With r²SCAN, we obtain for BiAlS3 (space group P2_1/m, #11) a mean atomic volume of 23.7 Å³/atom.

Calculations on Ru2Cu2Co (space group Immm, #71) with PET-OMat-S (machine-learned potential) yield a mean atomic volume of 12.5 Å³/atom.

With r2SCAN0, we obtain for K2GeH6 (space group Fm-3m, #225) a mean atomic volume of 13.4 Å³/atom.

Calculations on Y2Hf2Ru3Ir (space group I4mm, #107) with GGA-PBEsol yield a mean atomic volume of 17.8 Å³/atom.

With PET-MAD-S 1.6 (machine-learned potential), we obtain for lanthanum tantalate (space group Cmc2_1, #36) (-2.4% biaxial strain in the (010) plane) a mean atomic volume of 13.3 Å³/atom. Experimentally, unstrained LaTaO4 (Cmc21) has a volume of 13.63 Å³/atom (diffraction).

With HSE06+D3(BJ), we obtain for B1 zinc oxide a mean atomic volume of 9.5 Å³/atom. In the lab, ZnO (P63mc) shows a volume of 11.80 Å³/atom (diffraction).

With PET-OMat-S (machine-learned potential), we obtain for W2MoSiC4 (space group P3m1, #156) a mean atomic volume of 12.3 Å³/atom.

With r2SCAN+rVV10, we obtain for rucklidgeite (PbBi2Te4) (space group R-3m) a mean atomic volume of 34.8 Å³/atom.

Calculations on boron nitride (space group P-6m2, #187) (-4.5% uniaxial strain along [1-100]) with LDA yield a mean atomic volume of 8.4 Å³/atom. Measurements on unstrained BN (F-43m) find a volume of 5.91 Å³/atom (diffraction).

With PET-OMat-S (machine-learned potential), we obtain for CaAuAgGe2 (space group I-4m2) a mean atomic volume of 21.0 Å³/atom.

Calculations on Al2BP2As (space group I-4m2) with r²SCAN yield a mean atomic volume of 18.1 Å³/atom.

Calculations on Zr6WPt (space group I4/mmm, #139) (-2.4% uniaxial strain along [110]) with r2SCAN+SOC yield a mean atomic volume of 20.6 Å³/atom.

With OFR2, we obtain for Ir2Cu3 (space group C2/m, #12) a mean atomic volume of 12.8 Å³/atom.

With MACE-MPA-0 (machine-learned potential), we obtain for ordered In0.25Al0.75Sb0.5As0.5 (space group Cm, #8) a mean atomic volume of 27.8 Å³/atom.

With r²SCAN, we obtain for YAuO2 (space group R-3m, #166) a mean atomic volume of 16.5 Å³/atom.

With PBEsol+D3, we obtain for RbCsTe (space group P4/nmm, #129) a mean atomic volume of 47.6 Å³/atom.

With PET-OMAD-S (machine-learned potential), we obtain for YNiC2 (space group Amm2) a mean atomic volume of 11.9 Å³/atom.

With HSE, we obtain for Nb5Hf (space group C2/m, #12) a mean atomic volume of 18.6 Å³/atom.

Calculations on Cd2HfO4 (space group Cmmm, #65) with r²SCAN yield a mean atomic volume of 13.8 Å³/atom.

Calculations on BaBO3 (space group P1, #1) (at 3 GPa) with MACE-MPA-0 (machine-learned potential) yield a mean atomic volume of 15.6 Å³/atom.

Calculations on Fe4HfSi3 (space group P4/mmm, #123) with HISS yield a mean atomic volume of 11.0 Å³/atom.

Calculations on Hf2TiSe6 (space group R-3, #148) with HSE06+D3(BJ) yield a mean atomic volume of 22.6 Å³/atom.

Calculations on RbAgNa2SeS (space group Imm2, #44) with r²SCAN yield a mean atomic volume of 26.2 Å³/atom.

Calculations on Ga2PN (space group P4/mmm) with r²SCAN yield a mean atomic volume of 13.3 Å³/atom.